DFT results

compound; symmetry; system; functional; remark; volume [Å³/atom]; measured
rhombohedral MgNi3O4; R-3m, #166; (11-20) biaxial strain, ε = +2.4%; rigid-ion Morse (force field); -; 9.6; -
Ga3NSb2; Imm2; -; GGA-PBE; -; 22.6; -
In4AsSb3; P-4m2; -; GGA-PBE; -; 34.8; -
MnRhGe; P-62m; -1% uniaxial strain along [1-100]; GGA-PBEsol; -; 14.3; unstrained MnRhGe (Ima2): volume 14.71 Å³/atom (diffraction)
hexagonal beryllium (Be); P6_3/mmc, #194; -; GGA-PBE; -; 7.9; volume 8.11 Å³/atom (diffraction)
niningerite (magnesium monosulfide); -; (001) biaxial strain, ε = +2%; DFT-LDA; -; 17.4; unstrained MgS (Fm-3m): volume 17.61 Å³/atom (diffraction)
monoclinic Nb2WMo2; C2/m, #12; -1.2% [010] uniaxial strain; GGA-PBEsol; -; 16.1; -
monoclinic CoNiAl2; P2_1, #4; under 6 GPa pressure; GGA-PBEsol; -; 11.5; -
Zr2HfS6; I4/mmm; at 6 GPa; PET-OMAD-S (machine-learned potential); -; 18.6; -
TaRhIrCo; Pmmm; -; GGA-PBE; -; 14.0; -
cubic Ti2NbPt; Fm-3m, #225; -; r2SCAN meta-GGA; -; 15.9; -
α-manganous sulfide; -; (001) biaxial strain, ε = -2.4%; GGA-PBE; not the ground state; 16.0; unstrained MnS (Fm-3m): volume 17.82 Å³/atom (diffraction)
orthorhombic PdNiGe2; Pmc2_1, #26; -; GGA-PBE; -; 15.1; -
tetragonal hafnium(IV) selenide (HfSe2); P4_2/nmc, #137; -; r2SCAN meta-GGA; -; 23.8; -
monoclinic Co2InSb; C2/m, #12; (100) biaxial strain, ε = -3%; GGA-PBEsol; -; 15.4; -
W2SeO9; P4/mmm; at 1.5 GPa; GGA-PBE; -; 13.6; -